First-principles data

compound  symmetry  method  remark  net magnetization [μ_B/atom]  lab value
Mn2Ni2Ga  I4/mmm  r²SCAN+rVV10  -  0.0  -
CoNb₂O₆  C2/c, no. 15  r²SCAN+U  the magnetic order is undecided  0.3  -
W₃MoO₈  P2, no. 3  DFT (r2SCAN)  -  0.0  -
SrMn₂P₂  I4/mmm, no. 139  DFT (r2SCAN)  -  0.0  -
Fe₂CoPt  Fm3̄m, no. 225  r²SCAN+rVV10  -  2.2  -
EuFe₄Al₈  I4/mmm, no. 139  DFT (r2SCAN)  -  0.1  -
Mg₂SnTe₄  I4̄, no. 82  DFT-PBE  -  0.0  -
CuTaTe₂Se  Pnma, no. 62  r²SCAN+D4  -  0.0  -
BeB₂  P6₃/mmc, no. 194  DFT-PBE  -  0.0  -
Hf₄SnB₄S  P6̄m2, no. 187  DFT-PBE  -  0.0  -
KLi₆AsS₂  R3̄m, no. 166  DFT (r2SCAN)  -  0.0  -
Rh₃TlB  Pm3̄m, no. 221  DFT (r2SCAN)  -  0.0  -
rock-salt NdSe  Fm3̄m, no. 225  DFT-PBE  4f moments left out  0.0  -
YHfO3F  P21/c  r²SCANh  -  0.0  -
RuIr  P6̄m2, no. 187  DFT (r2SCAN)  -  0.0  -
SrZrSe₂S  Pnma, no. 62  r²SCAN+rVV10  -  0.0  -
CoSn(BO₃)₂  R3̄, no. 148  DFT-PBE  -  0.0  saturation moment per atom = 0.213 μB (powder, in a saturating field, 1.8 K, saturation magnetization in fields up to 14 T)
TmIr₃B₂  P6/mmm, no. 191  DFT-PBE  4f moments left out  0.0  -
KFeNiAs₂  P4/nmm, no. 129  DFT (r2SCAN)  -  0.0  -
NaBO₂  I4̄2d, no. 122  DFT-PBE  -  0.0  -
AlPO₄  Imm2, no. 44  DFT-PBE  -  0.0  -
CsAgUS₃  Cmcm, no. 63  r²SCAN+rVV10  -  0.3  -
AsCl7  P21/m  r²SCAN+rVV10  -  0.0  -
ThBi2  P4/nmm  r²SCAN+rVV10  -  0.0  -